With DFT (PBEsol), we obtain for NaAlSnPbO6 [R3, no. 146] an atomic volume of 12 Å3/atom. Calculations on Sn2MnTe4 [C2/m, no. 12] with DFT (r2SCAN) yield an atomic volume of 31 Å3/atom. Calculations on Sc5AlN6 [Cmmm, no. 65] with hybrid DFT (HSE06) yield an atomic volume of 11 Å3/atom. Calculations on MnWF6 [R-3] with HSE12s yield an atomic volume of 16 Å3/atom. With DFT (PBEsol), we obtain for BaSr3O4 [Pm-3m] (-1% biaxial strain in the (001) plane) an atomic volume of 18 Å3/atom. Calculations on Na2AgP [Cmcm, no. 63] with DFT (PBEsol) yield an atomic volume of 21 Å3/atom. With DFT (r2SCAN), we obtain for LaYMo2N6 [Amm2, no. 38] (-0.75% biaxial strain in the (010) plane) an atomic volume of 14 Å3/atom. With PET-OMat-S (machine-learned potential), we obtain for MgWRh2 [P4/mmm, no. 123] an atomic volume of 15 Å3/atom. With PET-OMat-S (machine-learned potential), we obtain for SiO2 [P1, no. 1] an atomic volume of 18 Å3/atom. In experiments on SiO2 (P1), the volume is 14.74 Å³/atom (diffraction). Calculations on NdCuSi [P6_3/mmc, no. 194] with DFT (PBEsol) yield an atomic volume of 20 Å3/atom. In experiments on it, the volume is 20.01 Å³/atom (diffraction). Calculations on NiCuAg3 [Cm, no. 8] with hybrid DFT (HSE06) yield an atomic volume of 15 Å3/atom. Calculations on NbS2 [P6_3/mmc, no. 194] with HSE06+D3(BJ) yield an atomic volume of 18 Å3/atom. Calculations on ordered Ge0.3Si0.7 [Imm2, no. 44] (+1% uniaxial strain along [010]) with GFN1-xTB (tight binding) yield an atomic volume of 23 Å3/atom. With DFT (PBEsol), we obtain for MgHg2ZnS4 [P3m1, no. 156] an atomic volume of 23 Å3/atom. With MS-PBEl, we obtain for PdAuAgCu [P4mm, no. 99] an atomic volume of 15 Å3/atom. Calculations on Bi2Se2Te [Immm, no. 71] with vdW-DF-C09 (remark: doubtful: it relaxed to a cell whose proportions differ from the given one's by over 8%) yield an atomic volume of 33 Å3/atom. As measured, Bi2Se2Te (R-3m) has a volume of 29.43 Å³/atom (diffraction). With PET-MAD-S 1.6 (machine-learned potential), we obtain for In2B2P3Sb [R3m, no. 160] an atomic volume of 20 Å3/atom. With DFT (PBEsol), we obtain for CdInPS [R3m, no. 160] (-2.4% uniaxial strain along [0001]) an atomic volume of 25 Å3/atom. Calculations on Ba2ZrPtO6 [Fm-3m] with r2SCAN-L yield an atomic volume of 14 Å3/atom. Calculations on La3AuS6 [P-1] with PET-OMat-S (machine-learned potential) yield an atomic volume of 26 Å3/atom. With DFT-LDA, we obtain for Y2Zr2GeSi [P4mm, no. 99] an atomic volume of 22 Å3/atom. Calculations on VIr3 [Pmmn] with MACE-MPA-0 (machine-learned potential) yield an atomic volume of 14 Å3/atom. In the lab, VIr3 (Pm-3m) shows a volume of 13.85 Å³/atom (diffraction). Calculations on ordered Ge0.4Si0.6 [P6_3/mmc, no. 194] with AM05 yield an atomic volume of 18 Å3/atom. With r2SCAN+D4, we obtain for α-AgGaO2 an atomic volume of 12 Å3/atom. Measurements on AgGaO2 (Pna21) find a volume of 13.59 Å³/atom (293 K, diffraction).